[DFT-PBEsol] ordered AlP0.375As0.625 (P2, monoclinic), on the lattice of Ga8P3As5: hole effective mass m_h* harmonically averaged over directions = 0.281 m_e
[DFT-PBEsol] VWO4 (Pc, monoclinic) (remark: doubtful: the average over energy may be far from the value at the Fermi level itself, and can even change the other way): density of states within about 0.4 eV of the Fermi energy = 0.432 states/eV per atom
[GW (G0W0@PBE)] ordered Sc0.75Ga0.25N (Pmmm, orthorhombic): computed VBM–CBM gap = 1.2 eV
[PET-OMAD-S (machine-learned potential)] Li4AsI (I4/mmm): volume per atom = 22 Å³/atom
[PET-OMAD-S (machine-learned potential)] ordered Cd0.5Hg0.5Se (P3m1, trigonal), -2.4% uniaxial strain along [1-100] (remark: without LO-TO splitting): highest Γ-point phonon frequency = 182 cm⁻¹
[PBE+D3(BJ)] P5I2 (R-3m): E_f = 0.2 eV atom⁻¹
[MACE-MPA-0 (machine-learned potential)] GaAlP2 (P3m1), -1.5% uniaxial strain along [0001]: volume per atom = 21 Å³/atom
[MACE-MPA-0 (machine-learned potential)] TiTaO4 (P-4m2): lowest ω_opt(Γ) (< 0 if imaginary) = -136.5 cm⁻¹
[DFT-PBEsol] face-centered cubic iridium: bulk elastic modulus = 387 GPa; vs measured: bulk modulus 383 GPa (fcc, powder, 300 K, diamond-anvil cell x-ray diffraction)
[DFT-r2SCAN] MgSnSe2 (P4mm) (remark: doubtful: it includes the strain energy of another functional's geometry): E_f = -0.7 eV atom⁻¹
[DFT-PBEsol] Zn2CdMg3O6 (Cm, monoclinic), +1.5% uniaxial strain along [010]: strain-induced change in total energy = 0.932 meV atom⁻¹, σ_uniaxial (tensile > 0) = 1.579 GPa
[DFT-PBEsol] AlF3 (Pm-3m), +1.5% uniaxial strain along [001]: static dielectric constant ε_0 = 5; vs measured: unstrained AlF3 (R-3c): static permittivity 6
[HSE06@PBE] Au3Y3Sb4 (I-43d, cubic), +2.4% biaxial strain in the (001) plane: computed VBM–CBM gap = 0.9 eV
[MS2] Ir3MgN (Pm-3m) (remark: doubtful: it includes the strain energy of another functional's geometry): E_f = 0.4 eV atom⁻¹
[DFT-PBE] Al6CoIr5 (Cmmm, orthorhombic), +1% uniaxial strain along [100]: cell length a = 4.284 Å, unit cell dimension b = 12.71 Å, c = 5.951 Å, volumetric mass density = 12.12 g/cm^3, avg. NN distance r_NN = 2.561 Å, shortest Co–X distance (X in the first shell) = 2.539 Å
[DFT-PBEsol] NiFe2MnB2 (Fmm2, orthorhombic), +1.8% shear strain between [100] and [010]: density of states within about 0.2 eV of the Fermi energy = 0.633 states/eV per atom, electron spin polarization in an energy window around E_F = 9.51 %, maximum spin magnetic moment on a single atom = 1.931 μB, strain-induced change in total energy = 1.345 meV atom⁻¹, shearing stress (τ) = 2.753 GPa
[DFT-PBE] MoS2 (molybdenum disulfide), two-dimensional crystal: EA = 4.2 eV
[PET-OMAD-S (machine-learned potential)] CrB4 (Immm), +1% biaxial strain in the (010) plane: volume per atom = 7 Å³/atom; vs measured: unstrained CrB4 (Immm): volume 7.45 Å³/atom (diffraction)
[DFT-PBEsol] Al6C5 (C2/m): density of states within about 0.4 eV of the Fermi energy = 0.355 states/eV per atom
[vdW-DF-C09] Zr2LaKO6 (Imm2, orthorhombic): electron effective mass = 1.01 m_e
[DFT-PBEsol] Y5Sb3 (P6_3/mcm, hexagonal): density of states within about 0.4 eV of the Fermi energy = 0.763 states/eV per atom
[DFT-PBE] SnMo3Se8 (Pmm2, orthorhombic), on the lattice of Mo3SnS8: density of states within about 0.4 eV of the Fermi energy = 0.293 states/eV per atom
[MACE-MPA-0 (machine-learned potential)] In2Sc2YN5 (R-3m, rhombohedral), -1.5% biaxial strain in the (0001) plane: volume per atom = 12 Å³/atom
[DFT-PBE] Sn4PbS5 (I4/mmm, tetragonal): E_f = -0.4 eV atom⁻¹
[DFT-r2SCAN] AlGa3Sb2As2 (Pmm2, orthorhombic), +2% biaxial strain in the (100) plane: strain-induced change in total energy = 8.284 meV atom⁻¹, mean in-plane stress σ_∥ (positive = tensile) = 2.587 GPa
[WC] BiSnMn (Fmmm, orthorhombic), -2.25% biaxial strain in the (010) plane, other dimensions held: density of states within about 0.2 eV of the Fermi energy = 0.612 states/eV per atom, electron spin polarization in an energy window around E_F = -9.99 %, maximum spin magnetic moment on a single atom = 3.056 μB
[MACE-MPA-0+D3(BJ) (machine-learned potential)] Al2MgS2Se2 (R-3m, rhombohedral), -0.8% biaxial strain in the (0001) plane: strain-induced change in total energy = 1.084 meV atom⁻¹, mean in-plane stress σ_∥ (positive = tensile) = -0.990 GPa
[PET-MAD-S 1.6 (machine-learned potential)] La2Ir2Ga3Sb3 (Cm), +1% biaxial strain in the (001) plane: volume per atom = 23 Å³/atom
[MACE-MPA-0 (machine-learned potential)] InAl2N3 (Cmc2_1, orthorhombic), +3% biaxial strain in the (001) plane: strain-induced change in total energy = 24.59 meV atom⁻¹, mean in-plane stress σ_∥ (positive = tensile) = 9.947 GPa
[GW (G0W0@PBEsol)] ordered Ge0.5Si0.5O2 (Cmmm, orthorhombic), +2% uniaxial strain along [010]: computed VBM–CBM gap = 4.9 eV
[SevenNet-0 (machine-learned potential)] ZrSr2GeO6 (C2/m, monoclinic): volume per atom = 13 Å³/atom
[optB88-vdW] Ba2LaAg3O7 (Pmmm): density of states within about 0.4 eV of the Fermi energy = 0.229 states/eV per atom